Computed values

Calculations on CoNiGeSi (P4mm) with PET-OMat-S (machine-learned potential) yield a cell volume per atom of 12 Å^3/atom.
With PBEsol, we obtain for Al2LiNaO4 (C2/m) a formation enthalpy of -2.7 eV atom⁻¹.
With PET-OMat-S (machine-learned potential), we obtain for V2SeTe (P-6m2) (remark: not the ground state) a cell volume per atom of 20 Å^3/atom.
Calculations on HfZr3S8 (P-4m2) with WC yield a hole eff. mass (directional harmonic avg.) of 0.370 m₀.
With PBE+D3(BJ), we obtain for NbW2VS8 (Pmm2) (remark: doubtful) a highest spin moment of any atom of 0.796 μ_B.
With HSE06@PBE, we obtain for GeSnO4 (Pmn21) a calculated minimum direct energy gap of 2.789 eV.
With PBEsol, we obtain for PtCoRuSi6 (P-3m1) (P-3m1 atomic arrangement with 0% mixed pairs) a formation enthalpy of -0.5 eV atom⁻¹.
With rev-vdW-DF2, we obtain for germanium monoselenide (P63/mmc) an average DOS within approximately ±0.2 eV of the Fermi level of 0.138 states/eV per atom, a VRH shear modulus G of 31.01 GPa, a Young's modulus (Voigt–Reuss–Hill average) of 78.60 GPa, an E − E(Pnma) of 71.06 meV/atom, a Hill-averaged Poisson ratio of 0.267 and a polycrystalline longitudinal elastic wave velocity vl of 4.219 km s⁻¹.
Calculations on PbCd2Se3 (I-4m2) with PBE+D3(BJ) (remark: doubtful) yield a hole eff. mass (directional harmonic avg.) of 0.398 m₀.
Calculations on ZnCr2O4 (I41/amd) (+0.75% biaxial strain in the (001) plane) with rigid-ion Morse (force field) yield a cell volume per atom of 11 Å^3/atom. Experiment gives unstrained ZnCr2O4 (Fd-3m) a volume of 10.32 Å³/atom (298 K, diffraction).
With LDA, we obtain for NiScP (F-43m) a bulk modulus of 165 GPa.
Calculations on Zn2SnSe2Te (P3m1) with PET-OMat-S (machine-learned potential) (remark: doubtful: it includes the strain energy of another functional's geometry) yield a formation enthalpy of -0.4 eV atom⁻¹.
Calculations on MgCoPCl (I-4m2) with PBE (remark: not the ground state) yield a cell volume per atom of 18 Å^3/atom.
With PBE, we obtain for Co3Fe5 (Cmmm) (biaxial ε∥ = -0.75%, (001) plane) a cell volume per atom of 11 Å^3/atom.
Calculations on CsCl-type rubidium iodide with PBE yield an orientationally averaged electronic relative permittivity εr,∞ of 3.142. Experiment gives RbI (rocksalt, Fm-3m) an electronic permittivity of 2.59 (long-wavelength electronic).
With LDA, we obtain for NbSSe (R3m) a cell volume per atom of 19 Å^3/atom.
With PET-OMat-S (machine-learned potential), we obtain for Al2InBAs4 (P3m1) a cell volume per atom of 23 Å^3/atom.
With rSCAN, we obtain for Al3NiRu (I4mm) (external pressure of 2.5 GPa) a calculated band gap of 0.0 eV.
Calculations on gamma-tungsten(VI) oxide with PBE yield a cell volume per atom of 14 Å^3/atom. Experiment gives WO3 (P21/c) a volume of 13.22 Å³/atom (diffraction).
Calculations on alpha-titanium (P63/mmc) with LDA yield an average DOS within approximately ±0.2 eV of the Fermi level of 1.061 states/eV per atom, a mean carrier speed at the Fermi energy of 2.743 10⁵ m/s and a ΔE vs. BCC of -89.63 meV/atom.
Calculations on TiSiC2 (P63mc) with PBEsol (remark: doubtful) yield a hole eff. mass (directional harmonic avg.) of 1.559 m₀.
With r2SCAN, we obtain for tellurium (Pm-3m) (-3% strain applied along the [110] axis) a cell volume per atom of 32 Å^3/atom. Measurements on unstrained Te (P3121) find a volume of 33.99 Å³/atom (diffraction).
Calculations on Y3Sc2Al3N8 (Cm) with PBEsol yield an average electron effective mass of 0.73 m₀.
Calculations on Sn2NiCu2Ag3 (Pmm2) (biaxial ε∥ = -1.5%, (001) plane) with r2SCAN yield an average DOS within approximately ±0.2 eV of the Fermi level of 0.329 states/eV per atom, a strain energy Es of 3.112 meV/atom and a ⟨σ∥⟩ (tension positive) of -1.863 GPa.